Simulation summary

[PBE0-1/3] Cu2 Sb4 Sr3 Zn2 (P3̄m1), Hg_Zn defect, 1 out of 6 (remark: doubtful): computed largest eigenvalue gap in the neighborhood of the Fermi level = 1.096 eV, computed energy separation between the highest filled and lowest empty states = 1.096 eV
[r2SCAN meta-GGA] Ir1 Na1 S2 (112̄0) (P3̄m1), t_film = 9.1 Å: ionization potential = 4.61 eV
[r2SCAN meta-GGA] Ca2In2Bi3, (001) film, about 10 Å thick ({0001} on the underlying hexagonal axes), with Tl for the outermost In: work function = 3.89 eV
[r2SCAN meta-GGA] In1 N1 Ti2 (112̄0) (R3m), t_film = 7.6 Å: work function = 3.50 eV
[HSE06 hybrid DFT] Ga1 In1 Te3 (001) (P2₁/c), t_film = 11.0 Å: γ_surf = 0.25 J m⁻²
[r2SCAN+rVV10] Mo2 S1 Te3 (C2/m), free-standing 2D crystal, thickness of 3 layers (remark: doubtful): conduction band minimum below the vacuum level = 4.37 eV
[GGA-PBEsol] Ge1 Ni1 Ta2 (P2₁/m): lowest optical phonon frequency at Γ (imaginary shown as negative) = 79.42 cm^-1
[GGA-PBEsol] Be1 Te2 Zn1 (Cm): computed band gap = 1.69 eV
[BEEF-vdW] Pt1 Rh4 V3 (Amm2): electronic DOS in a window of about ±0.4 eV centered on the Fermi energy = 1.073 states/eV per atom
[r2SCAN meta-GGA] LiAg3I4 (I-42m), neutral Ag vacancy (site 2 of 2), 32-atom cell, from the pure elements: formation enthalpy = 0.99 eV
[HISS] Mn2Co3Al (Cmmm), (100) surface, 7.9 Å film: work function = 4.26 eV
[WC] Ni1 Rh4 (001) (Immm), t_film = 19.7 Å (remark: doubtful: it includes the strain energy of another functional's geometry): γ_surf = 2.79 J m⁻²
[GGA-PBEsol] Cu4 La5 Zn1 (110) (P4/mmm), t_film = 5.1 Å: work function = 2.69 eV
[LDA (VWN)] Ta3ZnC2 (P63/mmc): electronic DOS in a window of about ±0.4 eV centered on the Fermi energy = 0.398 states/eV per atom
[GGA-PBEsol] CoAl5 (P-3m1) (remark: without LO-TO splitting): highest optical phonon frequency at Γ = 361 cm^-1
[SOGGA] Co2 Ir1 Pt1 (112̄0) (R3̄m), t_film = 5.3 Å: electronic DOS in a window of about ±0.2 eV centered on the Fermi energy = 1.508 states/eV per atom, near-E_F spin polarization = -31.41 %, largest on-site spin moment = 1.997 μB
[LAK] beta-lithium phosphate (Pmn2₁), Br_O defect (site 3 of 3), 1 out of 16: computed largest eigenvalue gap in the neighborhood of the Fermi level = 2.791 eV, computed energy separation between the highest filled and lowest empty states = 1.880 eV [experimental value: undoped Li3PO4 (Pnma): optical gap 8.37 eV (single crystal, 78 K, optical absorption edge at K = 100 cm-1)]
[GGA-PBEsol] Ca1 F6 In1 V1 (P312), neutral Liᵢ defect, supercell of 27 atoms (remark: doubtful): total spin moment per cell = 7 μB
[HSE06 hybrid DFT] Cr1 Cs2 I6 In1 (Fm3̄m) (remark: not the ground state): mass per unit volume = 4.489 g cm⁻³, mean nearest-neighbour (NN) spacing = 3.119 Å, unit-cell parameter a = 12.09 Å, mean shortest distance from I to any other atom = 2.764 Å
[GGA-PBEsol] Pt3Al2 (P63/mmc), (10-10) surface, 9.3 Å film: work function = 4.65 eV
[HSE06 hybrid DFT] rock-salt InSe (Fm-3m), Sc substituting for In, 3.7% Sc (remark: doubtful: the k-mesh, or the interpolation on it, may be too coarse): electronic DOS in a window of about ±0.4 eV centered on the Fermi energy = 0.272 states/eV per atom
[GGA-PBEsol] Ni1 Ru1 Y2 (Fm3̄m), neutral V_Y defect, relative to the pure elements, supercell of 32 atoms: formation enthalpy = 3.92 eV
[HSE06 hybrid DFT] Pb4 S3 Se1 (R3̄m), neutral Se_S defect (site 2 of 2), relative to the pure elements, supercell of 32 atoms (remark: doubtful: it includes the strain energy of another functional's geometry): formation enthalpy = -0.04 eV
[GGA-PBEsol] La2Ni4AsPN2 (Amm2): electronic DOS in a window of about ±0.4 eV centered on the Fermi energy = 0.668 states/eV per atom, enthalpy of mixing ΔH_mix from the Cmcm end members LaNi₂AsN and LaNi₂PN = -0.370 meV atom⁻¹